AgCu$_{5}$ (Cmmm, #65); DFT (PBEsol); density of states N(E) averaged over approximately E$_{F}$ ± 0.4 eV 0.294 states/eV per atom
KSrBi (P63/mmc); MACE-MPA-0 (machine-learned potential); E$_{form}$ -0.7 eV atom⁻¹
WCuAl (P3112), (0001) surface, 10.6 Å film; PET-MAD-S 1.6 (machine-learned potential); surface energy σ 1.8 J/m^2
Mg2Pd5Al (Pbam), Cd substituting for Mg, 1 in 8; r²SCAN+SOC (remark: doubtful: it includes the strain energy of another functional's geometry); energy of substitution 0.9 eV
cubic perovskite strontium metasilicate; SevenNet-l3i5 (machine-learned potential); volume per atom 10 Å^3/atom [measured: SrSiO3 (C2/c): volume = 14.92 Å³/atom (293 K, diffraction)]
Ti3Ta3Ge4 (C2); N12; density of states N(E) averaged over approximately E$_{F}$ ± 0.4 eV 0.428 states/eV per atom
Hf$_{2}$Mo$_{2}$C$_{3}$ (P-1, #2), neutral vacant carbon site (next to 3 Hf and 3 Mo), 35-site supercell; HSE06 hybrid DFT; density of states N(E) averaged over approximately E$_{F}$ ± 0.4 eV 0.337 states/eV per atom
Bi$_{2}$Te$_{3}$SeCl$_{8}$ (P1, #1); vdW-DF-cx; effective mass of electrons 1.67 m₀
MgIn2SeSTe2 (P1); r2SCAN meta-GGA (remark: doubtful); hole effective mass (harmonic mean over directions) 0.342 m₀
Ti$_{2}$Ta$_{2}$Co (I4/mmm, #139), neutral antisite titanium on the cobalt sublattice, 25-site supercell; DFT (PBEsol) (remark: doubtful: the average over energy may be far from the value at the Fermi level itself, and can even change the other way); density of states N(E) averaged over approximately E$_{F}$ ± 0.4 eV 1.148 states/eV per atom
D019 Fe$_{3}$Ga, gallium-site silver, sublattice concentration 1/6; r2SCAN meta-GGA; density of states N(E) averaged over approximately E$_{F}$ ± 0.4 eV 0.608 states/eV per atom; spin polarization around the Fermi energy -48.15 %; net spin magnetisation per cell 43.63 Bohr magnetons; largest local magnetic moment (spin contribution) 2.546 Bohr magnetons
Ca$_{2}$PtPdSn$_{4}$ (Amm2, #38); HSE12s; density of states N(E) averaged over approximately E$_{F}$ ± 0.4 eV 0.283 states/eV per atom
ScNi4As2 (P42/mnm), (001) surface, 9.3 Å film; PET-MAD-S 1.6 (machine-learned potential); surface energy σ 1.7 J/m^2
TlTaOBr$_{4}$ (C2, #5); rev-vdW-DF2; volume per atom 27 Å^3/atom
titanium(IV) sulfide (I4$_{1}$/amd, #141), titanium-site iron, sublattice concentration 1/8; DFT-LDA; energy of substitution 3.4 eV
BaCaZn$_{2}$Ge$_{2}$ (P-3m1, #164); PET-OMAD-S (machine-learned potential); lowest zone-centre optic mode frequency (negative when imaginary) 66.36 1/cm